{"formula": "Mg5Ag", "sg": "P63/mmc", "xc": "r²SCAN", "net magnetization [μB per atom]": 0.00}
{"formula": "PbF2", "sg": "P21/m", "xc": "HSE", "net magnetization [μB per atom]": 0.00}
{"formula": "BeB2 (beryllium diboride)", "sg": "P6_3/mmc, hexagonal", "xc": "r2SCAN+rVV10", "net magnetization [μB per atom]": 0.00}
{"formula": "Cs2MgMn2Te4", "sg": "P42/nnm", "xc": "r2SCAN+rVV10", "net magnetization [μB per atom]": 0.00}
{"formula": "spinel cobalt rhodite", "xc": "r2SCAN+U", "net magnetization [μB per atom]": 0.00}
{"formula": "Li2CuPO4", "sg": "Pmn21", "xc": "r²SCAN", "net magnetization [μB per atom]": 0.00}
{"formula": "NaTlCdTe2", "sg": "I-4m2, tetragonal", "xc": "r2SCAN+rVV10", "net magnetization [μB per atom]": 0.00}
{"formula": "Ba3Sb2 (tribarium diantimonide)", "sg": "Cmcm, orthorhombic", "xc": "r²SCAN", "net magnetization [μB per atom]": 0.00}
{"formula": "MgNiFe4O8", "sg": "R3m, rhombohedral", "xc": "r2SCAN+U", "net magnetization [μB per atom]": 0.86, "lab value": "MgNiFe4O8 (alloy, Fd-3m): saturation moment per atom 0.2132 μB (nanostructure, 5 K, SQUID saturation magnetization)"}
{"formula": "LiNbF6 (lithium hexafluoroniobate)", "sg": "P4_2/m, tetragonal", "xc": "r²SCAN", "net magnetization [μB per atom]": 0.00}
{"formula": "t-barium tetrafluorostannate", "xc": "GGA-PBE", "net magnetization [μB per atom]": 0.00}
{"formula": "Np2Ir3Sn", "sg": "P6_3/mmc, hexagonal", "xc": "r²SCAN", "net magnetization [μB per atom]": 0.00}
{"formula": "LiMgGaH6", "sg": "P-1, triclinic", "xc": "r²SCAN", "net magnetization [μB per atom]": 0.00}
{"formula": "TiTaB6", "sg": "Cm, monoclinic", "xc": "r²SCAN", "net magnetization [μB per atom]": 0.00}
{"formula": "Pb2(SeO4)F2", "sg": "C2/c", "xc": "r²SCAN", "net magnetization [μB per atom]": 0.00}
{"formula": "laitakarite (Bi4Se3)", "xc": "GGA-PBE", "net magnetization [μB per atom]": 0.00}
{"formula": "ordered In0.25Ga0.75", "sg": "Pmn2_1, orthorhombic", "xc": "r²SCAN", "net magnetization [μB per atom]": 0.00}
{"formula": "Tl2MgSiTe4", "sg": "I-42m, tetragonal", "xc": "HSEsol", "net magnetization [μB per atom]": 0.00}
{"formula": "Li3Sc2As3", "sg": "R-3m, rhombohedral", "xc": "r²SCAN", "net magnetization [μB per atom]": 0.00}
{"formula": "LiTiSbO5", "sg": "P-1, triclinic", "xc": "r²SCAN", "net magnetization [μB per atom]": 0.00}
{"formula": "Ca5Fe3O10", "sg": "P4/mmm, tetragonal", "xc": "r²SCAN", "net magnetization [μB per atom]": 0.00}
{"formula": "ThSiO4 (thorium orthosilicate)", "sg": "I4_1/a, tetragonal", "xc": "HSE", "net magnetization [μB per atom]": 0.00}
{"formula": "Sr2As2O2Se3", "sg": "C2, monoclinic", "xc": "r²SCAN", "net magnetization [μB per atom]": 0.00}
{"formula": "rock-salt copper(I) hydride", "xc": "r2SCAN+rVV10", "net magnetization [μB per atom]": 0.00}